Computed values

We ran DFT (r2SCAN) on Pd23CuSb12Te12 (space group R3) and found that its volume is 21.2 Å³/atom.
When Mg15Hf48MnN16 (space group Fmm2) is calculated with DFT (r2SCAN), the volume is 17.7 Å³/atom.
When Ti3Cd (space group Pm-3m) (spin polarization neglected) is calculated with r2SCAN+rVV10, the volume is 17.5 Å³/atom.
We ran DFT (r2SCAN) on CuNi7S16 (space group R-3) and found that its volume is 15.4 Å³/atom.
When SnSi15F64 (space group P-43m) is calculated with rev-vdW-DF2, the volume is 16.1 Å³/atom.
We ran DFT-LDA on Bi8HgGe7Se20 (space group P3m1) and found that its volume is 24.4 Å³/atom.
When Ti3PdAl4 (space group P4/mmm) is calculated with DFT (r2SCAN), the volume is 15.6 Å³/atom.
When Zr4SnC2 (space group Cmcm) is calculated with DFT (r2SCAN), the volume is 17.4 Å³/atom.
We ran DFT (r2SCAN) on RbHf2(AsO4)3 (space group R-3c) and found that its volume is 16.2 Å³/atom.
We ran DFT (r2SCAN) on GaAlO3 (space group Pna21) and found that its volume is 9.6 Å³/atom.
When FeGe15Te8Se8 (space group P1) is calculated with DFT (r2SCAN), the volume is 25.7 Å³/atom.
When SrLaAl4 (space group F-43m) is calculated with DFT (r2SCAN), the volume is 22.8 Å³/atom.
When Ta2PtSe6 (space group P-31m) is calculated with r2SCAN+D4, the volume is 23.3 Å³/atom.
We ran HSE06+D3 on Ta3SI4Cl3 (space group P3m1) and found that its volume is 25.9 Å³/atom.
We ran PBE0 on Ca3HgTi8F40 (space group Cm) and found that its volume is 15.8 Å³/atom.
We ran vdW-DF-cx on 2H-WSe2 and found that its volume is 20.2 Å³/atom. Measurements on WSe2 (P63/mmc) find a volume of 20.26 Å³/atom (diffraction).